We ran GGA-PBEsol on RbKAuAs (Amm2) and found that its incompressibility is 21 GPa. We ran r²SCAN+SOC on InGa2AsSb2 (P3m1) and found that its theoretical E_gap is 0.00 eV. When Ga3AlN2As2 (Cm) is calculated with GGA-PBEsol, the lowest zone-center optical phonon frequency (negative if imaginary) is 56.56 cm⁻¹. When TiTaNb2 (Pmmm) is calculated with r²SCAN, the theoretical E_gap is 0.00 eV. When BaSrZn2O2S2 (P3m1) is calculated with r²SCAN+D3(BJ), the static ε_r is 10.6. We ran r²SCAN-L on AgPdAl2 (Fm-3m) and found that its formation energy from the elements is -0.38 eV/atom. When SrBiBS4 (C2/m) (+2.4% biaxial (100) strain at constant perpendicular cell length) is calculated with r²SCAN, the nearest-neighbor distance averaged over all atoms is 2.192 Å, the shortest B–neighbor distance in the first coordination shell is 1.798 Å and the maximum distance from B to its first-shell neighbors is 1.814 Å. We ran HISS on TiAl3Co4 (Im-3m) and found that its theoretical E_gap is 0.00 eV. When KPd2H (Fd-3m) is calculated with mBEEF (remark: doubtful), the harmonic mean of the directional hole effective masses is 0.638 m_e. We ran PET-MAD-S 1.6 (machine-learned potential) on LaYCu2Si2 (P-3m1) (remark: without LO-TO splitting) and found that its top zone-centre optical mode is 278 cm⁻¹. In experiments on BaO (Fm-3m), the electronic permittivity is 3.9 (from n squared) and the refractive index is 1.98 (at 589.3 nm, 293 K). We ran LDA on baria (BaO) (P6_3mc) and found that its average electronic part of the relative permittivity is 3.951, its n_avg (long-wavelength limit, mean over directions) is 1.988 and its n_e − n_o is 0.051. When CaMg2Se3 (Immm) is calculated with r²SCAN, the harmonic mean of the directional hole effective masses is 0.444 m_e. As measured, unstrained MnRh (Pm-3m) has a volume of 14.10 Å³/atom (diffraction). We ran HSEsol on CsCl-type MnRh ((110) biaxial strain, ε = +2.4%) and found that its atomic volume is 14.4 A^3/atom. We ran DD-PBE0 on BaCaSbF (P4/nmm) (with the lattice vectors of BaCaAsF) and found that its theoretical minimum direct band gap is 1.982 eV. We ran GGA-PBEsol on LaPbSbO6 (P312) ((11-20) biaxial strain, ε = +1%) and found that its theoretical E_gap is 2.17 eV. We ran r²SCAN on YScGa2O4Se2 (I4mm) and found that its mass per unit volume is 5.216 g/cc, its nearest-neighbor distance averaged over all atoms is 2.100 Å, its unit-cell edge length a is 5.245 Å, its unit cell dimension c is 11.46 Å, its average nearest-neighbor distance around Y (CN = 4) is 2.287 Å and its average nearest-neighbor distance around Sc (CN = 4) is 2.106 Å. When Na4Be4AsP3 (I4mm) is calculated with r²SCAN-L, the atomic volume is 15.9 A^3/atom. When CaCu2GaAl (I-4m2) is calculated with PET-OMAD-S (machine-learned potential) (remark: without LO-TO splitting), the top zone-centre optical mode is 276 cm⁻¹. When Ti3WPd2 (Cmmm) (at 3 GPa) is calculated with EAM (force field) (remark: doubtful: it relaxed to a cell whose proportions differ from the given one's by over 8%), the lowest zone-center optical phonon frequency (negative if imaginary) is 38.17 cm⁻¹. When GaP3 (R-3m) is calculated with GGA-PBEsol, the e-ph resistivity at 300 K (I ∥ ab) is 66.71 μΩ-cm, the c-axis electron-phonon resistivity at 300 K is 74.80 μΩ-cm, the λ_ep is 0.433 and the electron mean free path at 300 K is 5.889 nm. We ran r²SCAN on NaBrF2 (P6_3/mmc) (at 8 GPa) and found that its lowest zone-center optical phonon frequency (negative if imaginary) is -79.60 cm⁻¹, its average electronic part of the relative permittivity is 2.571 and its n_avg (long-wavelength limit, mean over directions) is 1.603. We ran HSE on Ga2SiSe (I-42d) (with the lattice vectors of Ga2SiTe) and found that its theoretical E_gap is 1.18 eV. We ran PET-MAD-S 1.6 (machine-learned potential) on Hf2Ge (I4/mcm) (-0.5% uniaxial strain along [110]) (remark: without LO-TO splitting) and found that its top zone-centre optical mode is 234 cm⁻¹. We ran HSE on Al2AsSb (P3m1) (-3.6% biaxial strain in the (10-10) plane) and found that its theoretical minimum direct band gap is 0.578 eV. When HfZr5Al3N3 (Cm) is calculated with r²SCAN, the mean Al-site bond distance (CN = 13) is 3.148 Å. When EuIr2Ge2 (I4/mmm) is calculated with MACE-MPA-0 (machine-learned potential), the atomic volume is 18.9 A^3/atom. When dilead trioxide (Pb2O3) (P2_1/c) (ε_[100] = +3%, uniaxial) is calculated with HSE, the theoretical minimum direct band gap is 2.164 eV. We ran r²SCAN+SOC on HfSH2 (R3m) and found that its atomic volume is 10.9 A^3/atom. We ran LDA on CdI2-type hafnium(IV) sulfide (ε_[11-20] = -3%, uniaxial) and found that its theoretical minimum direct band gap is 1.580 eV. We ran r²SCAN+D3(BJ) on ZrTaSeTe3 (P3m1) and found that its atomic volume is 27.5 A^3/atom. We ran HSE on B4PAs2Sb (R3m) ((11-20) biaxial strain, ε = +0.5%) and found that its atomic volume is 14.2 A^3/atom. When ThSi2-type yttrium disilicide (I4_1/amd) (ε_[100] = +1.5%, uniaxial) is calculated with HSE (remark: without LO-TO splitting), the top zone-centre optical mode is 439 cm⁻¹.